tetragonal Ca₃Al₂Hf₂SiO₁₂ (I4₁/acd, No. 142) by an estimate of Ce³⁺'s light (r2SCAN+U ΔSCF and a learned potential's force constants, scaled to measurement) → estimated energy of Ce³⁺'s 5d-4f emission 2.66 eV
orthorhombic BaSrLaAlO₅ (Pbcm, No. 57) by an estimate of Ce³⁺'s light (PBEsol ΔSCF and a learned potential's force constants, scaled to measurement) → estimated energy of Ce³⁺'s 5d-4f emission 2.61 eV